DFT results

crystal, space group, theory, remark, ΔH_f [eV atom⁻¹], experimental value
CaTaN2, R-3m, PBEsol, -, -1.4, "formation enthalpy = -643.7 kJ/mol (powder, high-temperature oxide melt drop solution calorimetry)"
YAg5As, P4/mmm, HSE06, doubtful: it includes the strain energy of another functional's geometry, 0.0, -